When trigonal K3ClBr2 (space group P-3m1) is calculated with GGA-PBEsol, the volume is 33.5 Å³/atom.
We ran OFR2 on tetragonal ZrPt3 (space group I4/mmm) and found that its volume is 16.2 Å³/atom. When ZrPt3 (Pm-3m) is measured, the volume is 15.88 Å³/atom (diffraction).
We ran r²SCAN on chalcopyrite CuInS2 (space group I-42d) and found that its volume is 21.2 Å³/atom. As measured, CuInS2 (I-42d) has a volume of 21.04 Å³/atom (diffraction).
We ran MACE-MPA-0 (machine-learned potential) on tetragonal Pb2FeMoO6 (space group I4/m) and found that its volume is 13.2 Å³/atom.
We ran r²SCAN on Ti2Nb2CrN5 (space group R-3m) (R-3m order with 43% unlike pairs) (remark: doubtful) and found that its volume is 9.9 Å³/atom.
When trigonal Co2Ni (space group P-3m1) is calculated with EAM (force field), the volume is 11.1 Å³/atom.
When orthorhombic Pb5Sn2Te7 (space group Immm) is calculated with PET-MAD-S 1.6 (machine-learned potential), the volume is 34.4 Å³/atom.
We ran LDA on cubic NiSc (space group Pm-3m) and found that its volume is 14.6 Å³/atom. Experiment gives it a volume of 15.94 Å³/atom (diffraction).
We ran r²SCAN on tetragonal MgFePd6 (space group I4mm) and found that its volume is 14.8 Å³/atom.
When cubic TiV15 (space group Pm-3m) is calculated with HSE, the volume is 13.3 Å³/atom.
When trigonal V2RuNi2Si4 (space group P3m1) is calculated with GGA-PBEsol, the volume is 14.0 Å³/atom.
We ran rev-vdW-DF2 on BiAs2InSe2Te4 (space group Pm) and found that its volume is 29.0 Å³/atom.